Experimentally, CuWO4 (P-1) has a volume of 11.02 Å³/atom (diffraction). According to PET-OMat-S (machine-learned potential), triclinic copper tungstate [P-1] has a volume of 12 Å³/atom.

According to RPA@PBEsol, Al2NiCo2 [R3m] (remark: doubtful: it includes the strain energy of another functional's geometry) has an energy of formation of -0.3 eV/atom.

At the r2SCAN+D3(BJ)-ATM level, C8H10FNO [P-1] shows a mean electron mass of 2.96 m_e.

According to DFT-r2SCAN, GaInAg2S4 [P-3m1] has a shear modulus (Hill average) of 13.38 GPa, a Young's modulus (Hill average) of 37.63 GPa, an elastic constant C11 of 86.14 GPa, an elastic constant C12 of 40.28 GPa and an elastic constant C13 of 40.79 GPa.

According to MEAM (force field), CoFe14Mn [Cmmm] (under uniaxial strain of -1% in the [100] direction) has a volume of 12 Å³/atom.

At the SCC-DFTB+LJ (tight binding) level, C18H10S4 [P-1] (at 2 GPa) (remark: doubtful) shows a hole mass (harmonic mean over directions) of 2.733 m_e.

According to LAK, Al5Ir4Ge [Cmmm] has a density of states within about 0.2 eV of the Fermi level of 0.465 states/eV per atom.

According to PET-OMat-S (machine-learned potential), Cu4Ni5Co [P4/mmm] has a lowest optical phonon at the zone centre (negative if imaginary) of 62.48 cm⁻¹.

At the rev-vdW-DF2 level, Ge3S2Te4 [P3m1] (biaxially strained by +1% in the (0001) plane, cell otherwise fixed) shows a density of states within about 0.2 eV of the Fermi level of 0.783 states/eV per atom, an energy relative to the unstrained cell of 1.904 meV/atom and a mean in-plane stress, positive in tension of 1.115 GPa.

According to DFT-r2SCAN, SnIn2Cu6Sb [Pmm2] (lattice parameters set to Ni6In2SnSb values) has a mean distance to the nearest neighbour of 2.477 Å and a mean distance from the Cu site to its 11 nearest neighbours of 2.673 Å.

According to rev-vdW-DF2, Ga6CoBa [P4/mmm] (at p = 15 GPa) has a density of states within about 0.2 eV of the Fermi level of 0.414 states/eV per atom.

According to DFT-r2SCAN, AlZnAg2Te4 [Ama2] has an energy of formation of -0.3 eV/atom.

At the MACE-MPA-0 (machine-learned potential) level, AlIr2Ca2 [Immm] shows a shear modulus (Hill average) of 40.33 GPa, a Young's modulus (Hill average) of 105.5 GPa, a Poisson's ratio (Hill average) of 0.308, a longitudinal speed of sound in a polycrystal of 4.294 km/s, a transverse speed of sound in a polycrystal of 2.263 km/s and an elastic Debye temperature of 274.2 K.

At the HSE06+D3 level, C2H6Se6 [P21/c] shows a shortest distance from C to its first shell of neighbours of 1.461 Å and a longest distance from C to its first shell of neighbours of 1.461 Å.

At the r2SCAN+rVV10 level, PtTiS3Te [P3m1] shows a density of states within about 0.2 eV of the Fermi level of 0.359 states/eV per atom.

According to DFT-HSE06, Li2BaSiO4 [I-42m] (-1% biaxial strain in the (100) plane) (remark: doubtful) has a hole mass (harmonic mean over directions) of 1.157 m_e.